DFT results

crystal & space group & system & functional & remark & result & experimental value \\
\hline
monoclinic Cd$_{3}$CrO$_{6}$Zn & Cc & - & PBE+U & - & lattice constant a 8.894 Å; lattice constant b 9.521 Å; lattice constant c 6.764 Å; β of the conventional cell 93.80 ° & - \\
trigonal ordered Mg$_{0.25}$Zn$_{0.75}$Se & P3m1 & - & PBE & - & lattice constant a 4.091 Å; lattice constant c 13.43 Å; density 4.576 g/cm³; mean distance to the nearest neighbour 2.492 Å; shortest distance from Se to its first shell of neighbours 2.478 Å; longest distance from Se to its first shell of neighbours 2.603 Å & - \\
rhombohedral C$_{3}$Hf$_{2}$Pb$_{3}$Sn$_{2}$ & R3m & under 2 GPa & LDA & - & lattice constant a 3.427 Å; lattice constant c 58.77 Å; density 10.43 g/cm³; mean distance to the nearest neighbour 2.364 Å; shortest distance from Pb to its first shell of neighbours 2.181 Å; longest distance from Pb to its first shell of neighbours 2.235 Å & - \\
hexagonal ordered Sn$_{0.5}$Ge$_{0.5}$ & P6$_{3}$mc & uniaxial strain ∥ [11-20]: -0.8% & PBE & - & lattice constant a 4.388 Å; lattice constant c 7.199 Å; density 5.322 g/cm³; mean distance to the nearest neighbour 2.680 Å; shortest distance from Ge to its first shell of neighbours 2.680 Å; longest distance from Ge to its first shell of neighbours 2.699 Å & - \\
FeNi3ZnAl3 & P4mm & - & PBE & - & lattice constant a 2.924 Å; lattice constant c 11.25 Å; density 6.533 g/cm³; mean distance to the nearest neighbour 2.484 Å & - \\
orthorhombic HfN$_{3}$TiZr & Imm2 & biaxial ε$_{∥}$ = +1.5%, (001) plane & PBEsol & - & lattice constant a 3.181 Å; lattice constant b 4.506 Å; lattice constant c 9.308 Å; density 8.952 g/cm³; mean distance to the nearest neighbour 2.198 Å; shortest distance from Zr to its first shell of neighbours 2.240 Å & - \\
tetragonal Br$_{2}$CuLi & P-4m2 & biaxial ε$_{∥}$ = +0.75%, (001) plane & PBE+D3(BJ) & - & lattice constant a 4.158 Å; lattice constant c 5.071 Å; density 4.362 g/cm³; mean distance to the nearest neighbour 2.487 Å; shortest distance from Li to its first shell of neighbours 2.487 Å; longest distance from Li to its first shell of neighbours 2.487 Å & - \\
monoclinic O$_{3}$Sn$_{2}$Zn & C2/m & biaxial ε$_{∥}$ = +1%, (001) plane & r2SCAN & - & lattice constant a 9.598 Å; lattice constant b 5.439 Å; lattice constant c 8.219 Å; density 5.873 g/cm³; mean distance to the nearest neighbour 2.110 Å; shortest distance from Sn to its first shell of neighbours 2.164 Å & - \\
GeS$_{2}$Sc$_{2}$Te$_{2}$ & - & 2D sheet & PBEsol & - & lattice constant a 3.816 Å; mean distance to the nearest neighbour 2.643 Å; height between the outermost atoms 9.875 Å; shortest distance from Te to its first shell of neighbours 2.699 Å; longest distance from Te to its first shell of neighbours 3.155 Å & - \\
trigonal Al$_{2}$As$_{3}$Ga & P3m1 & - & r2SCAN & - & lattice constant a 4.013 Å; lattice constant c 19.64 Å; density 4.224 g/cm³; mean distance to the nearest neighbour 2.455 Å; shortest distance from Ga to its first shell of neighbours 2.456 Å; longest distance from Ga to its first shell of neighbours 2.460 Å & - \\
10H-ZnS & P63mc & +1.2% uniaxial strain along [0001] & PBE & - & lattice constant a 3.838 Å; lattice constant c 31.82 Å; density 3.985 g/cm³; mean distance to the nearest neighbour 2.360 Å; shortest distance from Zn to its first shell of neighbours 2.359 Å; longest distance from Zn to its first shell of neighbours 2.375 Å & unstrained ZnS (phase not stated): density = 4.079 g/cm³ (300 K); unstrained ZnS (wurtzite 10H, P63mc): a = 3.824, c = 31.2 Å \\
orthorhombic FeO$_{6}$Pb$_{2}$Ta & Pmm2 & biaxial ε$_{∥}$ = -1%, (010) plane & PBE & not the ground state & lattice constant a 3.941 Å; lattice constant b 8.336 Å; lattice constant c 4.026 Å; density 9.381 g/cm³; mean distance to the nearest neighbour 2.067 Å; shortest distance from Pb to its first shell of neighbours 2.515 Å & - \\
Co3Ni2Si10 & C2/m & -2% uniaxial strain along [001] & PBEsol & - & lattice constant a 6.540 Å; lattice constant b 3.791 Å; lattice constant c 15.23 Å; density 5.101 g/cm³; mean distance to the nearest neighbour 2.270 Å; shortest distance from Si to its first shell of neighbours 2.235 Å & - \\
monoclinic Bi$_{4}$LaPt$_{4}$Y$_{3}$ & Cm & biaxial ε$_{∥}$ = +2.4%, (001) plane & PBEsol & - & lattice constant a 16.10 Å; lattice constant b 4.855 Å; lattice constant c 8.049 Å; density 10.84 g/cm³; mean distance to the nearest neighbour 2.874 Å; shortest distance from La to its first shell of neighbours 2.948 Å & - \\
tetragonal Cu$_{2}$O$_{4}$SnZn & P4mm & - & rev-vdW-DF2 & - & lattice constant a 3.867 Å; lattice constant c 7.752 Å; density 5.374 g/cm³; mean distance to the nearest neighbour 2.001 Å & - \\
rhombohedral CoOTeZn & R3m & biaxial ε$_{∥}$ = -0.5%, (0001) plane & PBE & - & lattice constant a 3.480 Å; lattice constant c 19.25 Å; density 6.611 g/cm³; mean distance to the nearest neighbour 2.095 Å; shortest distance from O to its first shell of neighbours 1.970 Å; longest distance from O to its first shell of neighbours 2.025 Å & - \\
α-NaO$_{3}$V & - & biaxial ε$_{∥}$ = +1%, (100) plane & PBEsol & - & lattice constant a 10.59 Å; lattice constant b 9.638 Å; lattice constant c 5.957 Å; density 2.842 g/cm³; mean distance to the nearest neighbour 1.817 Å; shortest distance from O to its first shell of neighbours 1.643 Å & NaO3V (C2/c): a = 10.543, b = 9.458, c = 5.876 Å (powder XRD, on the paper's own axes); unstrained NaO3V (α, monoclinic, C2/c): density = 2.91 g/cm³ (single crystal, directly measured) \\
sinoite (N$_{2}$OSi$_{2}$) & - & biaxial ε$_{∥}$ = -3%, (001) plane & LDA & - & lattice constant a 8.599 Å; lattice constant b 5.320 Å; lattice constant c 4.857 Å; density 2.995 g/cm³; mean distance to the nearest neighbour 1.650 Å; shortest distance from N to its first shell of neighbours 1.707 Å & N2OSi2 (Cmc21): a = 8.843, b = 5.473, c = 4.835 Å (on the paper's own axes); unstrained N2OSi2 (Cmc21): density = 2.8 g/cm³ (theoretical (fully dense) density) \\
α-Cl$_{3}$CsPb & - & - & PBEsol & - & lattice constant a 5.611 Å; density 4.197 g/cm³; mean distance to the nearest neighbour 3.038 Å; shortest distance from Pb to another atom 2.805 Å & a = 5.605 Å (cubic), density = 4.168 g/cm³ (cubic perovskite, 323 K, X-ray) \\
rhombohedral AlO$_{3}$V & R32 & biaxial ε$_{∥}$ = +0.5%, (0001) plane & PBEsol & - & lattice constant a 4.943 Å; lattice constant c 13.13 Å; density 4.516 g/cm³; mean distance to the nearest neighbour 1.920 Å; shortest distance from V to its first shell of neighbours 1.962 Å; longest distance from V to its first shell of neighbours 2.063 Å & - \\
rhombohedral CGe$_{2}$Pb & R3m & - & PBEsol & - & lattice constant a 3.868 Å; lattice constant c 19.11 Å; density 7.332 g/cm³; mean distance to the nearest neighbour 2.179 Å; shortest distance from C to its first shell of neighbours 1.971 Å; longest distance from C to its first shell of neighbours 1.971 Å & - \\
trigonal HfS$_{3}$Se$_{3}$Zr$_{2}$ & P3m1 & uniaxial strain ∥ [11-20]: -3% & r2SCAN+D3(BJ) & - & lattice constant a 3.701 Å; lattice constant c 18.14 Å; density 5.458 g/cm³; mean distance to the nearest neighbour 2.578 Å; shortest distance from Zr to its first shell of neighbours 2.542 Å; longest distance from Zr to its first shell of neighbours 2.701 Å & - \\
Ga2AlAs3 & P3m1 & +1.2% biaxial strain in the (0001) plane & PBEsol & - & lattice constant a 4.044 Å; lattice constant c 19.65 Å; density 4.668 g/cm³; mean distance to the nearest neighbour 2.466 Å; shortest distance from As to its first shell of neighbours 2.463 Å; strain normal to the (0001) plane -0.489 % & - \\
monoclinic Au$_{2}$CoCu$_{3}$ & P2/m & - & PBE & - & lattice constant a 4.609 Å; lattice constant b 2.727 Å; lattice constant c 6.734 Å; density 12.78 g/cm³; mean distance to the nearest neighbour 2.610 Å; β of the conventional cell 99.00 ° & - \\
orthorhombic GeNiPdSi & Pmn2$_{1}$ & biaxial ε$_{∥}$ = +0.5%, (100) plane & PBE & - & lattice constant a 3.313 Å; lattice constant b 5.756 Å; lattice constant c 6.076 Å; density 7.620 g/cm³; mean distance to the nearest neighbour 2.410 Å; shortest distance from Pd to its first shell of neighbours 2.464 Å & - \\
Th2SbN2 & I4/mmm & -2% biaxial strain in the (001) plane & r2SCAN & - & lattice constant a 3.970 Å; lattice constant c 14.12 Å; density 9.160 g/cm³; mean distance to the nearest neighbour 2.583 Å; shortest distance from Sb to its first shell of neighbours 3.653 Å; longest distance from Sb to its first shell of neighbours 4.049 Å & unstrained Th2SbN2 (U2N2Sb type, I4/mmm): density = 9.17 g/cm³ (X-ray density); unstrained Th2SbN2 (I4/mmm): a = 4.049, c = 13.57 Å (diffraction) \\
Pb3Ti2SnO9 & Pm & - & PBE & - & lattice constant a 6.247 Å; lattice constant b 3.863 Å; lattice constant c 9.144 Å; density 7.419 g/cm³; mean distance to the nearest neighbour 2.026 Å; β of the conventional cell 96.21 ° & - \\
hexagonal PTa & P-6m2 & biaxial ε$_{∥}$ = +1.2%, (0001) plane & PBE & - & lattice constant a 3.361 Å; lattice constant c 3.307 Å; density 10.88 g/cm³; mean distance to the nearest neighbour 2.549 Å; shortest distance from P to its first shell of neighbours 2.549 Å; longest distance from P to its first shell of neighbours 2.549 Å & unstrained PTa (α): density = 11.04 g/cm³ (X-ray) \\
tetragonal CoNiO$_{6}$Sr$_{2}$ & P4/mmm & - & PBEsol & - & lattice constant a 5.317 Å; lattice constant c 3.823 Å; density 5.974 g/cm³; mean distance to the nearest neighbour 2.036 Å; shortest distance from Ni to its first shell of neighbours 1.895 Å; longest distance from Ni to its first shell of neighbours 1.912 Å & - \\
orthorhombic CuRh & Pmma & uniaxial strain ∥ [010]: +1.2% & PBE & - & lattice constant a 4.330 Å; lattice constant b 2.718 Å; lattice constant c 4.528 Å; density 10.38 g/cm³; mean distance to the nearest neighbour 2.608 Å; shortest distance from Cu to its first shell of neighbours 2.600 Å & - \\
AuCuSn2 & Pnnm & - & r2SCAN & - & lattice constant a 5.271 Å; lattice constant b 7.294 Å; lattice constant c 4.346 Å; density 9.897 g/cm³; mean distance to the nearest neighbour 2.687 Å; shortest distance from Cu to its first shell of neighbours 2.636 Å & - \\
aphthitalite (K$_{1.5}$Na$_{0.5}$SO$_{4}$) & - & - & PBEsol & - & lattice constant a 5.668 Å; lattice constant c 7.293 Å; density 2.720 g/cm³; mean distance to the nearest neighbour 1.806 Å; shortest distance from Na to its first shell of neighbours 2.358 Å; longest distance from Na to its first shell of neighbours 2.358 Å & a = 5.68, c = 7.309 Å (glaserite), density = 2.66 g/cm³ (aphthitalite) \\